First-principles data

compound & symmetry & case & method & remark & result & lab value \\
\hline
MgYAu$_{2}$Cd$_{2}$ & P$\bar{3}$m1 & (0001) biaxial strain, ε = +1% & DFT-PBEsol & - & softest optical mode frequency at q = 0 (negative if unstable) 50.59 1/cm & - \\
MgYScPt$_{2}$ & I$\bar{4}$m2 & - & PET-OMat-S (machine-learned potential) & - & C44 3.98 GPa; Poisson's ratio ν$_{H}$ in the Hill approximation 0.433 & - \\
TiIrRhIn & I-4m2 & +1% biaxial strain in the (001) plane, other dimensions held & DFT-HSE06 & without LO-TO splitting & ω$_{max}$(Γ) 236 1/cm & - \\
MnP-type PdSi & Pnma & - & PET-OMat-S (machine-learned potential) & - & V/N 15 Å³/atom & volume 14.65 Å³/atom (diffraction) \\
ordered ZrRhAs$_{0.5}$P$_{0.5}$ & P$\bar{4}$m2 & - & DFT-PBEsol & - & V/N 18 Å³/atom & - \\
ZnCdSSe & Cm & - & vdW-DF & - & V/N 27 Å³/atom & - \\
CaNiPb & P4/nmm & - & PET-OMat-S (machine-learned potential) & without LO-TO splitting & ω$_{max}$(Γ) 171 1/cm & - \\
ordered AlClI$_{0.5}$Br$_{1.5}$ & P1 & - & MACE-MPA-0+D3(BJ) (machine-learned potential) & - & bulk elastic modulus 18 GPa & - \\
NiCu & R$\bar{3}$m & - & WC & - & magnetic moment per atom 0.2 μB per atom & - \\
ordered K$_{0.5}$Cs$_{0.5}$LiS & P4mm & - & DFT-HSE06 & - & calculated lowest direct band-gap energy E$_{dir}$ 3.575 eV & - \\
InGaAlN3 & P63mc & - & PET-MAD-S 1.6 (machine-learned potential) & - & Hill-averaged shear modulus G$_{H}$ 89.04 GPa; Young's modulus E in the Hill approximation 228.9 GPa; C11 305.1 GPa; C12 121.4 GPa; C13 97.15 GPa; C33 362.5 GPa & - \\
Nb$_{3}$CoMo$_{4}$ & P4/mmm & - & DFT-r2SCAN & - & density 9.388 g/cc; mean nearest-neighbour distance 2.725 Å; unit-cell edge length a 3.204 Å; c lattice constant 12.43 Å; average Co-site bond length (8 nearest neighbors) 2.653 Å & - \\
CaSnS$_{2}$ & P4/mmm & (001) biaxial strain, ε = +1.5% & r2SCAN+rVV10 & - & V/N 24 Å³/atom & - \\
TiPd4 & I4/m & - & DFT-PBEsol & - & N(E) within ~0.4 eV of E$_{F}$ 0.887 states/eV per atom & - \\
Zr$_{2}$Ti$_{2}$SnSb & I4mm & - & HSE12s & - & N(E) within ~0.2 eV of E$_{F}$ 0.647 states/eV per atom & - \\
Ag$_{3}$SbS$_{2}$Te$_{2}$ & C2 & - & MACE-MPA-0 (machine-learned potential) & - & V/N 29 Å³/atom & - \\
rock-salt PbSe & Fm-3m & +6.75% shear strain between [110] and [001] & DFT (LDA) & - & E$_{strain}$ 6.215 meV atom⁻¹; τ$_{shear}$ 1.130 GPa & - \\
PtNiSi4 & R-3m & - & DFT-r2SCAN & - & density 6.952 g/cc; mean nearest-neighbour distance 2.364 Å; unit-cell edge length a 3.953 Å; c lattice constant 19.39 Å; average Pt-site bond length (8 nearest neighbors) 2.473 Å & - \\
ordered Hf$_{0.5}$Zr$_{2.5}$Rh$_{2}$Cu & I4mm & - & DFT-PBEsol & - & longitudinal wave velocity of the polycrystalline aggregate 4.801 km/s; isotropic aggregate V$_{S}$ 2.100 km/s; elastic Debye temperature θ$_{D}$ 274.4 K & - \\
Ti$_{2}$AlC & R3m & - & MS2 & - & N(E) within ~0.2 eV of E$_{F}$ 0.352 states/eV per atom; Fermi velocity averaged over the Fermi surface 4.154 10⁵ m/s; total energy with respect to the P63/mmc structure 32.09 meV atom⁻¹ & - \\
rock-salt ZrN & Fm-3m & -1.2% uniaxial strain along [001] & HSEsol & - & calculated energy gap 0.0 eV & unstrained ZrN (NaCl type, Fm-3m): band gap 0 eV (a metal, no gap) \\
YAuAgAl & Imm2 & - & TM & - & N(E) within ~0.4 eV of E$_{F}$ 0.386 states/eV per atom & - \\
BeCdSSe & R3m & - & DFT-r2SCAN & - & density 4.579 g/cc; mean nearest-neighbour distance 2.294 Å; unit-cell edge length a 3.840 Å; c lattice constant 19.80 Å; average Be-site bond length (4 nearest neighbors) 2.271 Å & - \\
Ir$_{5}$Pt$_{3}$ & P4/mmm & - & DFT-r2SCAN & - & density 21.95 g/cc; mean nearest-neighbour distance 2.700 Å; unit-cell edge length a 2.741 Å; c lattice constant 15.57 Å; average Pt-site bond length (12 nearest neighbors) 2.765 Å & - \\
chalcopyrite CuAlS$_{2}$ & - & under uniaxial strain of +3% in the [001] direction & PET-MAD-S 1.6 (machine-learned potential) & - & V/N 18 Å³/atom & unstrained CuAlS2 (I-42d): volume 18.57 Å³/atom (diffraction) \\
Ta$_{5}$Ru & Cmmm & - & DFT-HSE06 & - & softest optical mode frequency at q = 0 (negative if unstable) 105.6 1/cm & - \\
L12 Pt3Pb & Pm-3m & - & HISS+SOC & - & N(E) within ~0.2 eV of E$_{F}$ 0.262 states/eV per atom; Fermi velocity averaged over the Fermi surface 2.977 10⁵ m/s & - \\
ReRuRhGe & F$\bar{4}$3m & - & vdW-DF2 & - & N(E) within ~0.2 eV of E$_{F}$ 2.221 states/eV per atom; Fermi velocity averaged over the Fermi surface 1.651 10⁵ m/s & - \\
Al2HfN2 & C2/m & - & optB88-vdW & - & N(E) within ~0.4 eV of E$_{F}$ 0.288 states/eV per atom & - \\
Sr$_{2}$PdPtH$_{8}$ & C2/m & - & DFT-PBEsol & - & static dielectric constant 12 & - \\
PbHgS2 & P-3m1 & - & DFT (LDA) & doubtful: it includes the strain energy of another functional's geometry & heat of formation -0.3 eV atom⁻¹ & - \\
RhNi$_{2}$AgAl$_{4}$ & P4/mmm & - & rev-vdW-DF2 & - & heat of formation -0.6 eV atom⁻¹ & - \\